[r2SCAN+rVV10] NaNbS3 (R-3): volume = 22.3 Å³/atom
[r2SCAN+U] Ag3Co2F7 (P1): volume = 13.0 Å³/atom
[r2SCAN+rVV10] Sr2Cu3O4Br2 (I4/mmm, No. 139): volume = 17.9 Å³/atom; vs experimental value: volume 18.22 Å³/atom (diffraction)
[r²SCAN] Fe3Be2Ge (P-3m1): volume = 10.8 Å³/atom
[r2SCAN+U] Rb13Fe4O17 (P-1, No. 2): volume = 20.1 Å³/atom
[LDA] TiCrAs (P-62m, No. 189): volume = 13.2 Å³/atom
[r2SCAN+rVV10] Rb2PbBr2Cl4 (I4/mmm, No. 139): volume = 30.7 Å³/atom
[r²SCAN] K2RuOsO6 (Fm-3m, No. 225): volume = 11.7 Å³/atom
[HSE06] Ra2BiTaO6 (I4/mmm, No. 139): volume = 16.3 Å³/atom
[GGA-PBE] NdCdAsO (P4/nmm, No. 129): volume = 20.5 Å³/atom
[HSEsol] Ag2PdBr6 (C2/m, No. 12): volume = 28.6 Å³/atom
[r2SCANh] BaAl2GeS6 (P1, No. 1): volume = 23.5 Å³/atom
[r2SCAN+U+rVV10] K3MnBr5 (P63/mcm, No. 193): volume = 29.8 Å³/atom
[r²SCAN] Ti3VCo2B4 (Cmmm, No. 65): volume = 10.2 Å³/atom
[r²SCAN] Rb3ZnP2H (Cm, No. 8): volume = 33.1 Å³/atom
[r²SCAN] CaMgCu2As2 (P21/m, No. 11): volume = 17.9 Å³/atom